CoNi2Cu (R3m)
functional: MACE-MPA-0 (machine-learned potential)
polycrystalline shear modulus in the Voigt-Reuss-Hill approximation: 85.26 GPa
Hill Young's modulus E_H: 222.2 GPa
elastic constant C11: 337.7 GPa
elastic constant C12: 136.3 GPa
elastic constant C13: 99.87 GPa
elastic constant C33: 344.9 GPa

PbGe2SiO8 (P2, #3), keeping the SnGe2SiO8 lattice
functional: DFT-PBE
lowest optical-branch frequency at the BZ center (negative for an imaginary mode): 120.4 cm⁻¹

MnCoGe (P63/mmc, #194)
functional: DFT-PBEsol
a: 4.021 Å
c lattice constant: 5.018 Å
mass density: 8.816 g cm⁻³
mean nearest-neighbour distance: 2.384 Å
expt.: a = 4.087, c = 5.316 Å (hexagonal Ni2In-type, X-ray diffraction)

CdBe4STe4 (Imm2, #44)
functional: DFT-PBE
theoretical minimum direct band gap: 2.325 eV

BaPbZr2O6 (P4/mmm, #123)
functional: r2SCAN+rVV10
remark: doubtful
directionally averaged hole effective mass (harmonic mean): 1.530 m0

ordered Zr0.5Hf0.25Ti0.25O2 (Immm, #71)
functional: PET-MAD-S 1.6+D3(BJ) (machine-learned potential)
atomic volume: 12 Å^3/atom

PbSnS2 (Cm, #8), -1.5% equibiaxial strain in (010)
functional: DFT-PBEsol
strain energy per atom: 4.096 meV/atom
direction-averaged in-plane stress σ_ip (positive for tension): -1.760 GPa

ordered HfGe0.5Si0.5O4 (I-4, #82)
functional: DFT-r2SCAN
CBM effective mass: 1.36 m0

famatinite-type Cu3AsSe4
functional: DFT-PBEsol
atomic volume: 21 Å^3/atom

ordered Ge0.25Si0.75 (R3m, #160), -3% equibiaxial strain in (0001)
functional: PET-OMat-S (machine-learned potential)
remark: without LO-TO splitting
highest phonon wavenumber at q = 0 (without LO–TO splitting): 512 cm⁻¹
expt.: Ge0.25Si0.75 (diamond-type random alloy, Fd-3m): highest zone-centre phonon 502 cm⁻¹ (film, 300 K, Raman scattering)

alpha-iron(II) sulphate, -2.4% strain applied along the [100] axis
functional: HSE03
theoretical band gap: 3.6 eV

ordered MgS0.5Te0.5 (P3m1, #156), +2% equibiaxial strain in (0001)
functional: SevenNet-0 (machine-learned potential)
atomic volume: 29 Å^3/atom

TiIn (P4/mmm, #123), keeping the TiAl lattice
functional: DFT-PBEsol
mean nearest-neighbour distance: 2.797 Å
mean distance between the indium site and the 12 closest atoms: 2.815 Å

W2MoSi6 (C222, #21), +1.5% (100) biaxial strain, out-of-plane dimension fixed
functional: PET-OMAD-S (machine-learned potential)
remark: without LO-TO splitting
highest phonon wavenumber at q = 0 (without LO–TO splitting): 389 cm⁻¹

ordered Sb2S1.5Se0.5Te, sheet, uniaxially strained in-plane by +1.2%, normal to a shortest lattice vector
functional: HSE06@PBE
theoretical band gap: 1.0 eV

WHf2MoS5Se3 (Pm)
functional: PBE+D3(BJ)
density of states within about 0.4 eV of the Fermi energy: 0.539 states/eV per atom

osmium sesquisilicide (Pbcn, #60), +1.5% equibiaxial strain in (001)
functional: DFT-PBEsol
atomic volume: 14 Å^3/atom
expt.: unstrained Os2Si3 (Pbcn): volume 13.74 Å³/atom (diffraction)

ordered InGa0.5Al0.5O3 (R3, #146)
functional: MACE-MPA-0+D3(BJ) (machine-learned potential)
atomic volume: 11 Å^3/atom

K2ZnMn2O6 (C2221)
functional: PBE+U
formation energy: -1.7 eV/atom

1T-hafnium(IV) selenide (P-3m1, #164)
functional: PBE+D3(BJ)
atomic volume: 24 Å^3/atom

LiCuI2 (P4/mmm, #123)
functional: SevenNet-l3i5 (machine-learned potential)
polycrystalline shear modulus in the Voigt-Reuss-Hill approximation: 11.48 GPa
Hill Young's modulus E_H: 30.93 GPa
elastic constant C11: 55.70 GPa
elastic constant C12: 19.54 GPa
elastic constant C13: 28.67 GPa
elastic constant C33: 40.30 GPa

TaW (Cmmm), +3% uniaxial strain along [100], other dimensions held
functional: PET-OMAD-S (machine-learned potential)
lowest optical-branch frequency at the BZ center (negative for an imaginary mode): 122.9 cm⁻¹

zinc-blende copper monobromide
functional: DFT-PBE
theoretical band gap: 0.3 eV
expt.: band gap 2.96 eV (sphalerite, 298 K)

rock-salt scandium monoantimonide (Fm-3m, #225)
functional: DFT-r2SCAN
VRH Poisson's ratio: 0.254
longitudinal sound speed in the polycrystalline material: 4.821 km/s
aggregate shear-wave velocity V_S: 2.770 km/s
Debye temperature from elastic wave velocities: 311.0 K